Crystal & Symmetry & Theory & Result & lab value \\
\hline
Li3Nb3Mo4B20 & Imm2 & r2SCAN, quasi-harmonic to first order & average linear CTE at 300 K (r2SCAN) 5.5 ×10⁻⁶ K⁻¹; average linear thermal expansion coefficient from 300 to 1000 K calculated with r2SCAN 7.5 ×10⁻⁶ K⁻¹; thermodynamic Gruneisen parameter γ_th at T = 300 K from the r2SCAN meta-GGA 1.43; thermal pressure coefficient αK_T at 300 K calculated with r²SCAN 4.19 MPa/K & - \\
La3Th3PaO13 & R3 & r2SCAN, quasi-harmonic to first order & average linear CTE at 300 K (r2SCAN) 8.6 ×10⁻⁶ K⁻¹; average linear thermal expansion coefficient from 300 to 1000 K calculated with r2SCAN 9.5 ×10⁻⁶ K⁻¹; thermodynamic Gruneisen parameter γ_th at T = 300 K from the r2SCAN meta-GGA 1.88; thermal pressure coefficient αK_T at 300 K calculated with r²SCAN 4.16 MPa/K & - \\
hexagonal rhenium diboride & - & r2SCAN, quasi-harmonic to first order & average linear CTE at 300 K (r2SCAN) 3.9 ×10⁻⁶ K⁻¹; average linear thermal expansion coefficient from 300 to 1000 K calculated with r2SCAN 5.4 ×10⁻⁶ K⁻¹; thermodynamic Gruneisen parameter γ_th at T = 300 K from the r2SCAN meta-GGA 1.38; thermal pressure coefficient αK_T at 300 K calculated with r²SCAN 3.93 MPa/K & linear thermal expansion coefficient 4.8 10⁻⁶/K (along c, 300 K, high-temperature X-ray powder diffraction) \\
ScTiN2 & R-3m & r2SCAN, quasi-harmonic to first order & average linear CTE at 300 K (r2SCAN) 7.4 ×10⁻⁶ K⁻¹; average linear thermal expansion coefficient from 300 to 1000 K calculated with r2SCAN 9.0 ×10⁻⁶ K⁻¹; thermodynamic Gruneisen parameter γ_th at T = 300 K from the r2SCAN meta-GGA 1.82; thermal pressure coefficient αK_T at 300 K calculated with r²SCAN 5.45 MPa/K & - \\
LuZn11 & Pm-3m & r2SCAN, quasi-harmonic to first order & average linear CTE at 300 K (r2SCAN) 17.8 ×10⁻⁶ K⁻¹; average linear thermal expansion coefficient from 300 to 1000 K calculated with r2SCAN 18.4 ×10⁻⁶ K⁻¹; thermodynamic Gruneisen parameter γ_th at T = 300 K from the r2SCAN meta-GGA 1.88; thermal pressure coefficient αK_T at 300 K calculated with r²SCAN 4.89 MPa/K & - \\
HfTi2S6 & P-31m & r2SCAN+rVV10, quasi-harmonic to first order & average linear CTE at 300 K (r2SCAN) 17.0 ×10⁻⁶ K⁻¹; thermodynamic Gruneisen parameter γ_th at T = 300 K from the r2SCAN meta-GGA 0.85; thermal pressure coefficient αK_T at 300 K calculated with r²SCAN 1.54 MPa/K; r2SCAN lattice thermal expansion coefficient (1/a)(da/dT) at 300 K 13.5 ×10⁻⁶ K⁻¹; r2SCAN lattice thermal expansion coefficient (1/b)(db/dT) at 300 K 13.5 ×10⁻⁶ K⁻¹; c-axis CTE at 300 K (r2SCAN) 23.9 ×10⁻⁶ K⁻¹ & - \\